We ran TM on W and found that its average volume per atom is 15.9 Å3/atom. In the lab, it shows a volume of 15.85 Å³/atom (diffraction).
We ran DFT (r2SCAN) on Sr2Ag2AsPO8 (space group Amm2) (-2% uniaxial strain along [010]) and found that its average volume per atom is 14.5 Å3/atom.
We ran DFT (LDA) on Au2AgNiIn2 (space group C2, No. 5) and found that its average volume per atom is 17.2 Å3/atom.
We ran DFT-PBEsol on MgHgS2 (space group R-3m, No. 166) (+1% biaxial strain in the (0001) plane) and found that its average volume per atom is 24.3 Å3/atom.
We ran r²SCAN+D3(BJ) on Ag2HfBr4Cl2 (space group C2/m, No. 12) and found that its average volume per atom is 27.7 Å3/atom.
We ran DFT (r2SCAN) on AuMnS2 (space group R-3m, No. 166) (remark: doubtful: it relaxed to a cell whose proportions differ from the given one's by over 8%) and found that its average volume per atom is 20.1 Å3/atom.
When W4MoN5 (space group P-6m2) is calculated with hybrid DFT (HSE06), the average volume per atom is 10.0 Å3/atom.
When Mg3ZnSe2Te2 (space group R3m) is calculated with DFT (r2SCAN), the average volume per atom is 28.7 Å3/atom.
When In5Al2As4P3 (space group R3m) is calculated with PET-MAD-S 1.6 (machine-learned potential), the average volume per atom is 25.6 Å3/atom.
When ZrGeS3Te (space group P3m1, No. 156) is calculated with rVV10, the average volume per atom is 23.7 Å3/atom.
When TaNb3Ni2 (space group Amm2, No. 38) (-2.4% biaxial strain in the (100) plane) is calculated with hybrid DFT (HSE06), the average volume per atom is 15.1 Å3/atom.
When Mg2RhAl3 (space group R-3m, No. 166) is calculated with DFT (r2SCAN), the average volume per atom is 16.6 Å3/atom.
When MoPtNi2 (space group I4/mmm, No. 139) is calculated with TM, the average volume per atom is 12.8 Å3/atom.
We ran DFT (r2SCAN) on Ti2Pd2Ni2InAl (space group P-4m2, No. 115) and found that its average volume per atom is 14.5 Å3/atom.
We ran non-SCC DFTB (tight binding) on 27R-SiC (space group R3m, No. 160) (-1.5% uniaxial strain along [1-100]) and found that its average volume per atom is 10.4 Å3/atom. Experiment gives unstrained SiC (27-layer polytype, R3m) a volume of 10.34 Å³/atom (diffraction).
We ran HISS on BaSrZn (space group F-43m) and found that its average volume per atom is 45.2 Å3/atom.
When KAgSe (space group P4/nmm) is calculated with DFT (r2SCAN), the average volume per atom is 26.1 Å3/atom. Measurements on it find a volume of 25.84 Å³/atom (diffraction).
We ran DFT (r2SCAN) on Au2HgGeTe4 (space group I-42m, No. 121) (-1% uniaxial strain along [100]) and found that its average volume per atom is 31.6 Å3/atom.
We ran r²SCAN+SOC on CaRh2TlSi (space group I4mm, No. 107) (at 5 GPa) and found that its average volume per atom is 18.4 Å3/atom.
We ran PET-OMat-S (machine-learned potential) on MgCd3Rh4Ge2 (space group Cm, No. 8) and found that its average volume per atom is 18.1 Å3/atom.
When CuSn2 (space group Fm-3m, No. 225) is calculated with hybrid DFT (HSE06), the average volume per atom is 22.5 Å3/atom.
We ran MACE-MPA-0 (machine-learned potential) on RbGaGeCl6 (space group P312, No. 149) and found that its average volume per atom is 32.6 Å3/atom.
We ran optPBE-vdW on In5PSb4 (space group I-4, No. 82) and found that its average volume per atom is 34.6 Å3/atom.
We ran DFT-PBEsol on Ag2HgSiTe4 (space group I-42m, No. 121) and found that its average volume per atom is 30.6 Å3/atom.
We ran DFT (r2SCAN) on InGa3P3As (space group R3m, No. 160) (-1.5% biaxial strain in the (0001) plane) and found that its average volume per atom is 21.7 Å3/atom.
We ran DFT-PBEsol on Mg3BN3 (space group P4/mmm, No. 123) (-2% biaxial strain in the (001) plane) and found that its average volume per atom is 10.3 Å3/atom. In experiments on unstrained Mg3BN3 (P63/mmc), the volume is 12.46 Å³/atom (diffraction).
We ran DFT-PBEsol on Ta3W4Ru (space group Pmm2, No. 25) and found that its average volume per atom is 16.3 Å3/atom.
When AuPS2 (space group Pm) is calculated with PET-OMAD-S+D3(BJ) (machine-learned potential), the average volume per atom is 19.7 Å3/atom.
When W2SiGe (space group Cmmm, No. 65) is calculated with PET-OMat-S (machine-learned potential), the average volume per atom is 15.3 Å3/atom.
We ran HSE06+D3(BJ) on Al2AsPSe8 (space group C2, No. 5) and found that its average volume per atom is 25.1 Å3/atom.
When CoCN2 (space group P63/mmc) is calculated with DFT (LDA), the average volume per atom is 8.3 Å3/atom.
When ScAlO3 (space group P2_1/m, No. 11) (+3% biaxial strain in the (100) plane) is calculated with DFT (LDA), the average volume per atom is 11.8 Å3/atom. Experiment gives unstrained ScAlO3 (Pnma) a volume of 9.30 Å³/atom (293 K, diffraction).